Calculated properties

crystal & space group & system & functional & remark & result & expt. \\
\hline
cubic Pb6ZrTe8 & No. 225 & - & r²SCAN+rVV10 & - & magnetization M 0.00 μB per atom & - \\
monoclinic Lu2MoO6 & No. 15 & - & Boltzmann equation in r²SCAN+U & - & relative contribution of phonon coherences to the lattice thermal conductivity at 300 K (BTE, r2SCAN+U) 20.73 %; ratio of κph along the most conductive direction to that along the least conductive (300 K, Boltzmann equation, r²SCAN+U) 1.48; r2SCAN+U BTE phonon thermal conductivity κph in the direction of poorest heat conduction at 300 K 2.28 W/mK; mode-averaged phonon linewidth normalized by frequency at 300 K in r2SCAN with a Hubbard U correction 2.5 %; mean phonon thermal conductivity κph at 300 K calculated using r2SCAN with a Hubbard U correction 2.72 W/mK & - \\
rhombohedral CsTaW6SbO24(NO2) & No. 146 & element: O & r²SCAN+U, with a core hole & - & site-to-site spread (max − min) in O 1s binding energy from r2SCAN+U 7.27 eV & - \\
Hf6Ti3Ta3WAl8 & Cmm2 & - & PBEsol & - & bulk modulus B0 139 GPa & - \\
rhombohedral Ca2Mg2Cu6Zn9 (01-12) surface & No. 166 & - & r2SCAN & perhaps lowered by a distortion & surface formation energy 1.08 J/m^2 & - \\
hexagonal TaC & No. 194 & - & r2SCAN & - & shear modulus μ 217 GPa; tensile modulus 534 GPa & TaC (Fm-3m): shear modulus = 216 GPa (room-temperature experiment of Brown et al. 1966), Young's modulus = 538 GPa (preferred value) \\
orthorhombic K2PdTeSe & No. 44 & - & HSE06 & - & theoretical energy gap 1.17 eV & - \\
tetragonal Sc2AsSe & No. 123 & spin-orbit: if heavy & phonons alone in r²SCAN, at 300 K & - & phonon contribution to the electrical resistivity at 300 K at the r2SCAN level, with any spin-orbit coupling (SOC) correction included 20.26 μΩ cm; electron mean free path λ at 300 K (r2SCAN, with any SOC correction) 7.8 nm & - \\
Ho2Al & Pnma & (210) surface & r2SCAN & - & surface formation energy 1.18 J/m^2 & - \\
LaSiAsO6 & P-6c2 & - & r2SCAN & - & bulk modulus B0 179 GPa & - \\
tetragonal Sr8As5Br (112) surface & No. 82 & - & r²SCAN+rVV10 & may be polar & surface formation energy 0.78 J/m^2 & - \\
CuGaGeSiAs2P2 & P1 & - & HSE06 & - & theoretical energy gap 1.01 eV & - \\
rhombohedral Cu3FeTa3O12 & No. 148 & - & r²SCAN+U & the magnetic order is undecided & highest magnetic moment on any atom 4.06 μ_B; saturation magnetization 0.11 T; energy advantage of parallel spin alignment over the best alternative arrangement -19 meV per magnetic atom & - \\
CsKMgCl4 & Pnma & temperature: 300 & Boltzmann equation in r²SCAN & - & mean phonon Γ/ω at 300 K (r2SCAN BTE) 8.23 % & - \\
orthorhombic Cd2InSbS2 & No. 44 & - & HSE06 & - & magnetization M 0.00 μB per atom & - \\
BaSbO3 & Fm-3m & - & HSE06 & - & theoretical energy gap 1.45 eV & smallest direct gap = 2.54 eV (breathing-distorted cubic perovskite, powder, 300 K, diffuse reflectance spectroscopy) \\
tetragonal ZnSb2 & No. 92 & temperature: 600, bands: hse06, carriers: holes, doping: 19 & phonons at Γ and the response to a field (r²SCAN) & - & static dielectric constant εs (AMSET input) 13.6; effective phonon energy for polar optical scattering 20 meV & - \\
orthorhombic LiNiSi (201) surface & No. 62 & no spin & r2SCAN & - & surface formation energy 1.22 J/m^2 & - \\
Sr3Fe2O5Cl2 & I4/mmm & - & r²SCAN+U & - & bulk modulus B0 75 GPa & - \\
tetragonal ZnSi4C3N2 & No. 119 & temperature: 300, grain: 20 & r2SCAN & - & largest eigenvalue of κ_lat (r2SCAN, phonon BTE, T = 300 K) 121.22 W/mK; mean κ_lat at 300 K with no phonon–isotope scattering (r2SCAN phonon BTE) 106.81 W/mK; Γ_4ph/Γ_total of heat-carrying phonons at 300 K (r2SCAN, BTE) 3.3 %; Λ50 at 300 K (phonon BTE, r2SCAN) 206.9 nm; κL along a at 300 K (BTE, r2SCAN) 121.22 W/mK; lattice contribution to the thermal conductivity along b at 300 K (Boltzmann transport, r2SCAN meta-GGA) 121.22 W/mK & - \\
cubic Ba3Gd2Te2O12 & No. 224 & temperature: 300 & Boltzmann equation in PET-OMat, on a structure that the potential relaxed and DFT didn't & - & relative coherence contribution to the lattice thermal conductivity at 300 K (BTE, machine-learned potential) 15.22 %; Γ_4ph/Γ_total of heat-carrying modes (300 K, BTE, ML potential) 9.2 %; thermal-conductivity-weighted median phonon mean free path at 300 K from the BTE with a machine-learning interatomic potential 18.9 nm; phonon thermal conductivity along a at 300 K from the BTE with MLIP force constants 2.61 W/mK; κL along b at 300 K (BTE, MLIP) 2.61 W/mK; κph ∥ c (300 K, BTE, ML potential) 2.61 W/mK & - \\
YZr2N3 & P-3m1 & (01-16) surface & PBEsol & - & surface formation energy 1.37 J/m^2 & - \\
orthorhombic Al3ReO8 & No. 65 & - & HSE06 & - & theoretical minimum direct energy gap 2.16 eV; theoretical energy gap including spin-orbit interaction 2.06 eV & - \\
tetragonal ScHf2N3 & No. 139 & - & r2SCAN & - & shear modulus μ 188 GPa; tensile modulus 455 GPa & - \\